stannite copper cobalt tin selenide by DFT-r2SCAN -> formation energy -0.36 eV/atom
C13H10N4O5 (space group C2) by r2SCAN+D3(BJ) (remark: doubtful) -> hole mass (harmonic mean over directions) 3.642 m_e
hexagonal AlB2 (aluminum diboride) (space group P6/mmm, No. 191), +2.4% [11-20]/[1-100] shear strain by DFT-r2SCAN -> mean distance to the nearest neighbour 1.931 Å, shortest distance from Al to its first shell of neighbours 2.364 Å, longest distance from Al to its first shell of neighbours 2.393 Å
monoclinic Ca6As3P (space group Cm, No. 8), at the lattice parameters of Sr6As3P by DFT-PBEsol -> hole mass (harmonic mean over directions) 0.308 m_e
GeBiTe3 (space group R-3) by B1WC -> computed band gap 0.76 eV
tetragonal Gd2CuO4 (gadolinium cuprate) (space group I4/mmm, No. 139) by optB86b-vdW+U+SOC -> magnetic moment 1.99 μB/atom
hexagonal Pt2Al (space group P63/mmc, No. 194) by DFT-PBEsol -> bulk modulus 227 GPa
VPt2S6 (space group P-3m1), at 2 GPa by rev-vdW-DF2 -> lattice constant a 3.494 Å, lattice constant c 14.76 Å, density 6.739 g/cm³, mean distance to the nearest neighbour 2.389 Å, shortest distance from Pt to its first shell of neighbours 2.378 Å, longest distance from Pt to its first shell of neighbours 2.383 Å
Sc4BAs2 (space group I4/mmm) by DFT-HSE06 -> computed band gap 0.00 eV
monoclinic Pt6Cu3AlIn2 (space group C2/m, No. 12) by PET-OMat-S (machine-learned potential) -> formation energy -0.47 eV/atom
CH8N4O4S (space group P-1), at 2 GPa by r2SCAN+D3(BJ) -> longest distance from H to its first shell of neighbours 1.049 Å, change in volume -8.797 %
FeZn13 (space group C2/m), +1.2% biaxial strain in the (001) plane by PET-OMat-S (machine-learned potential) -> volume 14.9 Å³/atom [experiment: unstrained FeZn13 (C2/m): volume = 14.66 Å³/atom (293 K, diffraction)]
orthorhombic PbCd3SeTe3 (space group Pmm2, No. 25), (001) in-plane biaxial strain of +0.5% by DFT-PBEsol (remark: doubtful) -> hole mass (harmonic mean over directions) 0.804 m_e
orthorhombic Fe2PtPd (space group Pmmm, No. 47) by DFT-PBEsol -> magnetic moment 1.62 μB/atom
triclinic Nb3VAu2 (space group P1, No. 1) by PET-MAD-S 1.6 (machine-learned potential) -> formation energy -0.07 eV/atom
trigonal CsFeO6I (space group P312, No. 149), at 5 GPa by DFT-HSE06 -> reflectance at 589 nm 10.88 %, refractive index at 589 nm 1.984, extinction coefficient at 589 nm 0.000, refractive index at 193 nm 2.010, extinction coefficient at 193 nm 0.549
monoclinic Ti5Ge2Si3 (space group P2/m, No. 10) by DFT-r2SCAN -> volume 14.9 Å³/atom
rhombohedral RbBrF2 (space group R-3m, No. 166) by RPA@r2SCAN (remark: doubtful: it includes the strain energy of another functional's geometry) -> formation energy -1.86 eV/atom
trigonal In2Hf3N4 (space group P-3m1, No. 164) by PET-OMat-S (machine-learned potential) -> elastic constant C44 31.22 GPa, Poisson's ratio (Hill average) 0.302, longitudinal speed of sound in a polycrystal 4.456 km/s, transverse speed of sound in a polycrystal 2.372 km/s, elastic Debye temperature 328.6 K
Cu2CdGeS4 (space group Ama2) by DFT-r2SCAN -> density 4.538 g/cm³, mean distance to the nearest neighbour 2.297 Å, lattice constant a 8.051 Å, lattice constant b 7.608 Å, lattice constant c 10.52 Å, mean distance from the Cd site to its 4 nearest neighbours 2.548 Å [experiment: Cu2CdGeS4 (orthorhombic, Pmn21): density = 4.6 g/cm³ (from X-ray cell)]
rhombohedral MgLa2SiO6 (space group R-3, No. 148) by SevenNet-0 (machine-learned potential) -> lowest optical phonon at the zone centre (negative if imaginary) 35.92 cm⁻¹
ilmenite-type MgGeO3 (space group R-3) by DFT-HSE06 -> computed band gap 6.02 eV [experiment: MgGeO3 (Pbca): optical gap = 5.68 eV (polycrystal, 295 K, diffuse reflectance)]
orthorhombic MgHgZnTe3 (space group Imm2, No. 44) by MS-B86bl -> computed smallest direct gap 0.859 eV
orthorhombic YTaO4 (yttrium tantalate) (space group Cmc21, No. 36), [001] axis strained uniaxially by +1.5% by DFT-r2SCAN -> longest distance from Ta to its first shell of neighbours 2.132 Å, mean transverse strain -0.397 %